Calculated properties

At the r2SCAN meta-GGA level, the V_{Si}-Ge_{Si} associate in diamond cubic silicon in Fd-3m (in its lowest form at each charge) (remark: the spin is unsure) shows a (0/+1) CTL above the VBM of 0.06 eV, a pressure coefficient of the (+1/0) charge transition level with respect to the valence band edge of -69 meV/GPa and a pressure coefficient of EC − ε(+1/0) of 52 meV/GPa.
At the HSE06 on r²SCAN+rVV10 geometries level, TiO2 (anatase, 12 f.u.) with 2 of the Ti sites occupied by Bi and 1 of the O sites vacant (lowest arrangement found, stress-free) (remark: the same calculation in r2SCAN+rVV10 missed its lab check; the rutile cell is partly reconstructed; the rutile cell can't hold a distortion that may lower it; the anatase cell is partly reconstructed; these methods wrongly put other TiO2 phases below rutile) shows an E_rel (rutile reference) of -122.9 meV per formula unit.
At the r²SCAN with semicore states level, an O atom (bonded to 3 In and 1 Ga at 1.85 to 2.44 Å) in amorphous In-Ga-Zn oxide (In:Ga:Zn = 2:2:1) (defect-free, quenched sample 7) (remark: such values missed their lab check; a learned potential made the glass) shows an electric quadrupole coupling constant C_Q of the O-17 nucleus of 2.48 MHz.
At the r2SCAN meta-GGA level, L12 ZrIr3 shows a lattice constant a of 3.9556 Å. Experimentally, ZrIr3 (Pm-3m) has a = 3.943 Å (diffraction).
According to optB88-vdW//rev-vdW-DF2, the reaction CHCHCHCHCCCHCH* → CHCHCCCHCH* + C2H2* on Si-terminated IrSi(011) (axes b < a < c) (remark: the same calculation in rev-vdW-DF2 missed its lab check) has an activation barrier relative to the adsorbed reactant of 1.30 eV.
According to rev-vdW-DF2//r²SCAN+rVV10, the reaction Ru(tmm)(CO)3 → C7H5O3Ru* + H* (by C-H scission; Ru(tmm)(CO)3 = tricarbonyl(trimethylenemethane)ruthenium) at a full inhibitor layer of butylphosphonic acid (bound by BuPO3H2 → PC4H10O3* + ½ H2; 5.7 per nm²), less one molecule per cell, on bare Ru(0001) (1.57 nm² cell) (remark: not checked against measurements; the reference layer relaxed to a lower form) has a reaction energy from the separated reactants to the adsorbed products of 1.23 eV.
At the DD-r²SCAN level, N_{i} in monoclinic gallia (in its lowest form at each charge) (remark: not checked against measurements) shows a trace of the relaxation volume tensor for q = +1, EF at the VBM of 11.1 Å3 and a relaxation volume in charge state +1 with the Fermi level at the conduction band minimum of 18.3 Å3.
At the ωB97M-V//r²SCAN+rVV10 level, Si2H6 adsorbed on fluorinated monoclinic ZrO2(-111), with 18.0 F per nm² (coverage 0.75 per nm², intact) (remark: not checked against measurements; the surface is metastable, as it has a lower form) shows an Ead (negative values indicate attraction to the surface) of -0.47 eV.
According to harmonic transition-state theory on RPBE//rev-vdW-DF2, the reaction BH2Br* → BH2* + Br* on Mo(110) (remark: the saddle is mainly another motion than the bond's breaking) has a log10(kf/s⁻¹) at 200 °C of 11.7, a log10(kf/s⁻¹) at 300 °C of 11.8, a log10(kf/s⁻¹) at 400 °C of 11.9, a log10 of the reverse rate constant in s⁻¹ at 300 °C, per site at unit coverages of 2.8 and a log10 of the reactive sticking coefficient at 300 °C of 0.0.
At the r²SCAN ΔSCF on r²SCAN+rVV10 geometries level, a Si atom (bonded to 2 F, and to 2 Ir of the surface) of intact adsorbed SiF2 on pristine iridium (111) substrate (coverage 0.98 per nm²) (remark: not checked against measurements) shows a ΔEB(Si 2p3/2) relative to Si bound to 2 F in SiF2(g), with the adsorbate-free work function φ added to the Fermi-referenced EB of -4.04 eV, an initial-state Si 2p3/2 binding energy shift (vs. Si bound to 2 F in gaseous SiF2, work function of the adsorbate-free surface added) of 0.23 eV and a final-state (FS) term of the Si 2p3/2 CLS (ref. Si bound to 2 F in SiF2 gas, adsorbate-free surface WF added) of -4.27 eV.
According to LAK with a full core hole on r²SCAN geometries, an O atom (neighbours In at 2.04 Å (which has 6 O), In at 2.06 Å (5 O), In at 2.07 Å (3 O); 3.63 Å from the defect) at an O vacancy (charge 0; the missing O was bonded to 4 In; nearest metals In at 1.8 Å, In at 2.2 Å, In at 2.3 Å, In at 2.4 Å and Ga at 3.6 Å) in amorphous In-Ga mixed oxide with a molar In-to-Ga ratio of 3:1 (1 eV broadening, energy scale calibrated to ZnO's measured peak) (remark: such values missed their lab check; a learned potential made the glass) has a X-ray absorption onset E_onset at the O K edge (0.25 Mb criterion) of 531.17 eV, a centroid energy of the O K-edge absorption spectrum between 528 and 548 eV of 538.42 eV, an E_peak (O K-edge XAS, peak 1 of 4) of 533.0 eV, an energy position of oxygen K-edge XANES peak 2 of 4 of 534.5 eV, an O K-edge absorption peak energy (3rd of 4 peaks) of 538.4 eV and an energy of the 4th of 4 peaks in the oxygen K-edge X-ray absorption spectrum of 543.2 eV.
According to r²SCAN with semicore states, a Zn atom (bonded to 5 O at 1.98 to 2.30 Å) in amorphous In-Zn mixed oxide with a molar In-to-Zn ratio of 1:1 (defect-free, quenched sample 2) (remark: such values missed their lab check; a learned potential made the glass; the sign means little, as η is near 1) has a ⁶⁷Zn quadrupole coupling constant (C_Q) of 15.0 MHz.